Calculated properties

Ba2 O9 Ru3 Sr1 in P4/mmm; MACE-MPA-0 (machine-learned potential); shear modulus (Hill average) 59.53 GPa; Young's modulus (Hill average) 159.2 GPa; elastic constant C11 223.5 GPa; elastic constant C12 133.1 GPa; elastic constant C13 130.6 GPa; elastic constant C33 226.8 GPa
ordered SnS0.5Se1.5 in P3m1; PBE+D3(BJ); shear modulus (Hill average) 20.51 GPa; Young's modulus (Hill average) 51.44 GPa; elastic constant C11 108.0 GPa; elastic constant C12 29.90 GPa; elastic constant C13 16.85 GPa
Al1 Ga2 Sb3 in P3m1; DFT (PBEsol); shear modulus (Hill average) 30.36 GPa; Young's modulus (Hill average) 76.37 GPa; elastic constant C11 98.34 GPa; elastic constant C12 32.76 GPa; elastic constant C13 26.58 GPa
Cu1 H2 in P4_2/mnm; PET-MAD-S 1.6 (machine-learned potential); shear modulus (Hill average) 31.27 GPa; Young's modulus (Hill average) 84.67 GPa; elastic constant C11 116.5 GPa; elastic constant C12 53.36 GPa; elastic constant C13 89.25 GPa; elastic constant C33 277.5 GPa
Ni1 Rh1 Ru1 in I4mm; PET-OMat-S (machine-learned potential); shear modulus (Hill average) 130.6 GPa; Young's modulus (Hill average) 332.1 GPa; elastic constant C11 448.0 GPa; elastic constant C12 114.9 GPa; elastic constant C13 184.3 GPa; elastic constant C33 318.3 GPa
ordered Sn0.625Si0.375 in P3m1; GFN1-xTB (tight binding); shear modulus (Hill average) 17.61 GPa; Young's modulus (Hill average) 47.41 GPa; elastic constant C11 68.52 GPa; elastic constant C12 34.94 GPa; elastic constant C13 41.08 GPa; elastic constant C33 103.8 GPa
ScIn2AlO6 in P-6m2; r2SCAN meta-GGA; shear modulus (Hill average) 76.58 GPa; Young's modulus (Hill average) 202.1 GPa; elastic constant C11 287.6 GPa; elastic constant C12 166.8 GPa; elastic constant C13 119.9 GPa
Al1 In2 P3 in P3m1; PET-OMAD-S (machine-learned potential); shear modulus (Hill average) 33.13 GPa; Young's modulus (Hill average) 85.90 GPa; elastic constant C11 120.8 GPa; elastic constant C12 48.04 GPa; elastic constant C13 40.76 GPa; elastic constant C33 132.2 GPa
zinc-blende ZnO; DFT-LDA; shear modulus (Hill average) 39.69 GPa; Young's modulus (Hill average) 109.9 GPa; elastic constant C11 183.8 GPa; elastic constant C12 145.6 GPa; elastic constant C44 64.38 GPa; vs lab value: ZnO (P63mc): Young's modulus 119 GPa (ceramic, 298 K, 0.5% porosity); ZnO (wurtzite, P63mc): shear modulus 46 GPa (Voigt average from measured single-crystal stiffnesses)
As1 Cd1 P1 Sn1 in R3m; PET-OMat-S (machine-learned potential); shear modulus (Hill average) 21.26 GPa; Young's modulus (Hill average) 55.25 GPa; elastic constant C11 85.19 GPa; elastic constant C12 37.75 GPa; elastic constant C13 22.46 GPa; elastic constant C33 79.07 GPa
rock-salt barium selenide in Fm-3m; MACE-MPA-0+D3(BJ) (machine-learned potential); shear modulus (Hill average) 24.70 GPa; Young's modulus (Hill average) 62.34 GPa; elastic constant C11 96.31 GPa; elastic constant C12 17.28 GPa; elastic constant C44 17.87 GPa; Poisson's ratio (Hill average) 0.262
Fe3 Ru1 W2 in Ama2; MACE-MPA-0 (machine-learned potential); shear modulus (Hill average) 98.91 GPa; Young's modulus (Hill average) 265.5 GPa
NaBiNb2O6 in Fm-3m; SevenNet-l3i5 (machine-learned potential); shear modulus (Hill average) 53.88 GPa; Young's modulus (Hill average) 146.0 GPa; elastic constant C11 329.5 GPa; elastic constant C12 86.47 GPa; elastic constant C44 29.02 GPa; Poisson's ratio (Hill average) 0.355
C2 Hf1 Si1 in P6_3mc; PET-OMAD-S (machine-learned potential); shear modulus (Hill average) 56.20 GPa; Young's modulus (Hill average) 151.4 GPa; elastic constant C11 270.9 GPa; elastic constant C12 107.4 GPa; elastic constant C13 103.0 GPa; elastic constant C33 320.1 GPa
ordered Sn0.5Ge0.5S0.5Se0.5 in P3m1; SevenNet-l3i5 (machine-learned potential); shear modulus (Hill average) 6.71 GPa; Young's modulus (Hill average) 18.77 GPa; elastic constant C11 51.37 GPa; elastic constant C12 41.46 GPa; elastic constant C13 25.40 GPa; elastic constant C33 26.32 GPa
Cu1 La2 Si1 in P4/mmm; MACE-MPA-0 (machine-learned potential); shear modulus (Hill average) 7.30 GPa; Young's modulus (Hill average) 20.81 GPa; elastic constant C11 45.89 GPa; elastic constant C12 45.20 GPa; elastic constant C13 46.60 GPa; elastic constant C33 67.63 GPa
cubic strontium stannate; DFT (PBE); shear modulus (Hill average) 88.13 GPa; Young's modulus (Hill average) 219.3 GPa; elastic constant C11 277.8 GPa; elastic constant C12 75.14 GPa; elastic constant C44 80.29 GPa
Rb4GaVF12 in P-3m1; DFT (PBEsol); shear modulus (Hill average) 5.58 GPa; Young's modulus (Hill average) 14.75 GPa; elastic constant C11 40.32 GPa; elastic constant C12 13.52 GPa; elastic constant C13 6.02 GPa; elastic constant C33 13.47 GPa
C3 Si1 Sn1 in R3m; PET-MAD-S 1.6 (machine-learned potential); shear modulus (Hill average) 102.3 GPa; Young's modulus (Hill average) 259.5 GPa; elastic constant C11 303.2 GPa; elastic constant C12 144.4 GPa; elastic constant C13 77.77 GPa; elastic constant C33 486.7 GPa
ordered In0.75Al0.25P in P-4m2; GFN1-xTB (tight binding); shear modulus (Hill average) 25.95 GPa; Young's modulus (Hill average) 69.26 GPa; elastic constant C11 108.5 GPa; elastic constant C12 45.55 GPa; elastic constant C13 57.77 GPa; elastic constant C33 88.70 GPa
trigonal tellurium in P3_121; PET-OMat-S (machine-learned potential) (remark: doubtful: it relaxed to a cell whose proportions differ from the given one's by over 8%); shear modulus (Hill average) 11.54 GPa; Young's modulus (Hill average) 29.87 GPa; elastic constant C11 32.16 GPa; elastic constant C12 15.20 GPa; elastic constant C13 20.45 GPa; elastic constant C33 49.19 GPa; vs lab value: shear modulus 15.7 GPa (291 K), Young's modulus 41.3 GPa (298 K, crystallographic direction not reported), C11 34.4 GPa (single crystal), C12 9.1 GPa (single crystal), C13 24.9 GPa (trigonal, single crystal, 298 K), C33 70.8 GPa (single crystal)
L12 NbZn3 in Pm-3m; MACE-MPA-0 (machine-learned potential); shear modulus (Hill average) 88.22 GPa; Young's modulus (Hill average) 225.3 GPa; elastic constant C11 245.8 GPa; elastic constant C12 129.6 GPa; elastic constant C44 116.7 GPa; Poisson's ratio (Hill average) 0.277
Ca3 S1 Sn1 in Pm-3m, at the lattice parameters of Ca3GeS; DFT (PBE); shear modulus (Hill average) 30.69 GPa; Young's modulus (Hill average) 74.82 GPa; elastic constant C11 111.5 GPa; elastic constant C12 10.83 GPa; elastic constant C44 21.78 GPa
ordered AlP0.5As0.5 in P3m1; DFT (PBE); shear modulus (Hill average) 41.96 GPa; Young's modulus (Hill average) 106.0 GPa; elastic constant C11 136.5 GPa; elastic constant C12 50.36 GPa; elastic constant C13 35.77 GPa
lithium hexafluorobismuthate in R-3; PET-MAD-S 1.6 (machine-learned potential); shear modulus (Hill average) 21.24 GPa; Young's modulus (Hill average) 47.49 GPa; elastic constant C11 45.75 GPa; elastic constant C12 -3.62 GPa; elastic constant C13 12.77 GPa; elastic constant C33 59.35 GPa
ordered Sn0.25Ge0.75Te in C2/m; MACE-MPA-0 (machine-learned potential); shear modulus (Hill average) 27.46 GPa; Young's modulus (Hill average) 68.39 GPa; Poisson's ratio (Hill average) 0.245; longitudinal speed of sound in a polycrystal 3.625 km/s; transverse speed of sound in a polycrystal 2.106 km/s; elastic Debye temperature 228.0 K; vs lab value: Sn0.25Ge0.75Te (alloy, R3m): longitudinal speed of sound 3 km/s (resonant ultrasound spectroscopy), transverse speed of sound 1.6 km/s (resonant ultrasound spectroscopy); Sn0.25Ge0.75Te (alloy, R3m): shear modulus 16.5 GPa (resonant ultrasound spectroscopy at room temperature), Young's modulus 42.9 GPa (resonant ultrasound spectroscopy at room temperature), Poisson's ratio 0.29 (resonant ultrasound spectroscopy at room temperature)
Ga3PBiSb in Cm; MACE-MPA-0 (machine-learned potential); shear modulus (Hill average) 24.86 GPa; Young's modulus (Hill average) 64.20 GPa
diamond-cubic silicon in Fd-3m, under 8 GPa pressure; DFT (PBEsol); shear modulus (Hill average) 62.13 GPa; Young's modulus (Hill average) 160.1 GPa; elastic constant C11 187.5 GPa; elastic constant C12 95.15 GPa; elastic constant C44 75.78 GPa; vs lab value: Si (Fd-3m): shear modulus 66.6 GPa (isotropic aggregate from single-crystal elastic constants); Si (Fd-3m) at ambient pressure: Young's modulus 161 GPa (polycrystal, polysilicon), C12 64 GPa (single crystal, 300 K); Si (cubic, Fd-3m) at ambient pressure: C44 79.56 GPa (single crystal); Si (diamond cubic, Fd-3m) at ambient pressure: C11 165.7 GPa (single crystal, 300 K, picosecond acoustics phonon imaging)
tin(IV) nitride in P31c; DFT (PBEsol); shear modulus (Hill average) 43.95 GPa; Young's modulus (Hill average) 117.3 GPa; elastic constant C11 178.7 GPa; elastic constant C12 90.31 GPa; elastic constant C13 84.44 GPa; vs lab value: Sn3N4 (γ, spinel, Fd-3m): shear modulus 64 GPa (nanoindentation)
Ca1 O6 Pb1 Ti2 in Pmm2; MACE-MPA-0 (machine-learned potential); shear modulus (Hill average) 41.97 GPa; Young's modulus (Hill average) 106.8 GPa; Poisson's ratio (Hill average) 0.272; longitudinal speed of sound in a polycrystal 5.035 km/s; transverse speed of sound in a polycrystal 2.818 km/s; elastic Debye temperature 389.4 K
Fe1 Ni1 Pt2 in P-6m2; EAM (force field); shear modulus (Hill average) 46.60 GPa; Young's modulus (Hill average) 130.3 GPa; elastic constant C11 293.5 GPa; elastic constant C12 212.2 GPa; elastic constant C13 159.9 GPa; elastic constant C33 280.3 GPa
ordered Ga0.125Sc0.875N in Pmm2; SevenNet-0 (machine-learned potential); shear modulus (Hill average) 49.77 GPa; Young's modulus (Hill average) 134.0 GPa; Poisson's ratio (Hill average) 0.346; longitudinal speed of sound in a polycrystal 7.676 km/s; transverse speed of sound in a polycrystal 3.721 km/s; elastic Debye temperature 512.5 K